First-principles data

formula; symmetry; system; theory; remark; highest Γ-point phonon frequency [cm^-1]; expt.
TiAl3-type VPt3; -; +3% isotropic strain within the (100) plane; MEAM (force field); without LO-TO splitting; 442; -
CsKAuP; Ama2; -; DFT (PBEsol); without LO-TO splitting; 309; -
cesium bromide (CsBr); P6_3/mmc; starting prototype: wurtzite; DFT (PBEsol); without LO-TO splitting; 79; CsBr (Pm-3m): highest zone-centre phonon = 76.39 cm⁻¹ (measured phonon dispersion)
ordered In0.2Ga0.8As; I-4m2; lattice parameters set to InGa4P5 values; DFT (r2SCAN); without LO-TO splitting; 308; -
MgGa2GeN4; I-42m; -; DFT (r2SCAN); without LO-TO splitting; 726; -
gallium(III) telluride (Ga2Te3); I4_1md; +0.75% isotropic strain within the (001) plane; DFT (r2SCAN); without LO-TO splitting; 252; -
ordered Si0.5Ge0.5Cl2; Pmn2_1; biaxially strained by +3% in the (100) plane, cell otherwise fixed; rVV10; without LO-TO splitting; 569; -
Ag2Cu; P4/nmm; -; DFT (PBEsol); without LO-TO splitting; 220; -
antimony tribromide (SbBr3); P-1; pressure: 1 GPa; SevenNet-l3i5+D3(BJ) (machine-learned potential); without LO-TO splitting; 179; -
MoPdNi2Ge2; P4mm; -0.5% uniaxial strain along [001]; DFT (PBEsol); without LO-TO splitting; 291; -
Sn3Pb3S2Se4; C2; +0.5% isotropic strain within the (010) plane; DFT (r2SCAN); without LO-TO splitting; 191; -
Y2HfTi3Ir4; C222; -0.8% uniaxial strain along [100]; DFT (r2SCAN); without LO-TO splitting; 326; -
Rb2AgBr3Cl; Amm2; -; DFT (PBEsol); without LO-TO splitting; 244; -
AgBiF4; I41/amd; -; hybrid DFT (HSE06); without LO-TO splitting; 418; -
Cd3Zn3S2Te4; P3m1; under +2.25% shear between [1-100] and [0001]; DFT (r2SCAN); without LO-TO splitting; 313; -
MgLa2Y; P4mm; -1.6% isotropic strain within the (001) plane; hybrid DFT (HSE06); without LO-TO splitting; 212; -
φ-AgIn2; I4/mcm; at 1 GPa; HISS; without LO-TO splitting; 189; -
AuPS2; Pm; -1% isotropic strain within the (100) plane; PET-MAD-S 1.6+D3(BJ) (machine-learned potential); without LO-TO splitting; 562; -
CaZnO2; Cmcm; -; SevenNet-l3i5+D3(BJ) (machine-learned potential); without LO-TO splitting; 612; -
Hg2SnTe2Se2; P2; at 6 GPa; DFT (PBEsol); without LO-TO splitting; 218; -
CuYCl4; I-4; -; DFT (PBEsol); "doubtful: it relaxed to a cell whose proportions differ from the given one's by over 8%; without LO-TO splitting"; 302; -
Ti2RuZn; P4/mmm; -; hybrid DFT (HSE06); without LO-TO splitting; 320; -
Cu2CdSnSeTe3; Cm; +3% uniaxial strain along [010]; DFT (r2SCAN); without LO-TO splitting; 202; -
YAu2Si2; I4/mmm; -; PET-OMAD-S (machine-learned potential); without LO-TO splitting; 495; -